Within PET-OMAD-S (machine-learned potential), HgZnCuBTe4 [I-4] is found to have a formation energy per atom of -0.04 eV atom⁻¹.
Within PBEsol, MgTiO3 [P4mm] is found to have a formation energy per atom of -2.83 eV atom⁻¹. As measured, MgTiO3 (R-3) has a formation enthalpy of -1570 kJ/mol (298 K, Kubaschewski's thermochemical tables).
Within r²SCAN, ordered Sn0.25Si0.75Pb2 [P3m1] (remark: doubtful: it includes the strain energy of another functional's geometry) is found to have a formation energy per atom of 0.39 eV atom⁻¹.
Within HSE06, NiPd2 [I4/mmm] (FM state) (remark: doubtful: it includes the strain energy of another functional's geometry) is found to have a formation energy per atom of -0.23 eV atom⁻¹.
Within rev-vdW-DF2, V3Se4Te2 [P3m1] is found to have a formation energy per atom of -0.54 eV atom⁻¹.
Within r2SCAN+SOC, Sn2Zr5C3 [R-3m] (remark: doubtful: it includes the strain energy of another functional's geometry) is found to have a formation energy per atom of -0.97 eV atom⁻¹.
YZrFe2CGe2 [Cm] was studied in r²SCAN, where its formation energy per atom equals -0.51 eV atom⁻¹.
HgPb3S4 [P4/mmm] was studied in revTPSS, where its formation energy per atom equals -0.38 eV atom⁻¹.
Al2Cu2AgIr3 [Pmmm] was studied in HSE06, where its formation energy per atom equals -0.37 eV atom⁻¹.
Within mBEEF, Bi8TeSe3S2 [Pm] (remark: doubtful: it includes the strain energy of another functional's geometry) is found to have a formation energy per atom of -0.18 eV atom⁻¹.
Al5IrCoTa [P1] was studied in r2SCAN+rVV10, where its formation energy per atom equals -0.37 eV atom⁻¹.
CdPt5Co4 [P4/mmm] was studied in PET-OMat-S (machine-learned potential), where its formation energy per atom equals -0.10 eV atom⁻¹.
Cd3SiS2F6 [P-3m1] was studied in r2SCAN+D3(BJ), where its formation energy per atom equals -2.16 eV atom⁻¹.
Within r2SCAN+SOC, SrPdCuAsSb [P4/nmm] is found to have a formation energy per atom of -0.70 eV atom⁻¹.
Within PET-MAD-S 1.6+D3(BJ) (machine-learned potential), ordered GaTe0.5Se0.5 [P6_3mc] is found to have a formation energy per atom of -0.54 eV atom⁻¹.
Within r²SCAN, HfGa2O5 [Cmcm] is found to have a formation energy per atom of -2.71 eV atom⁻¹.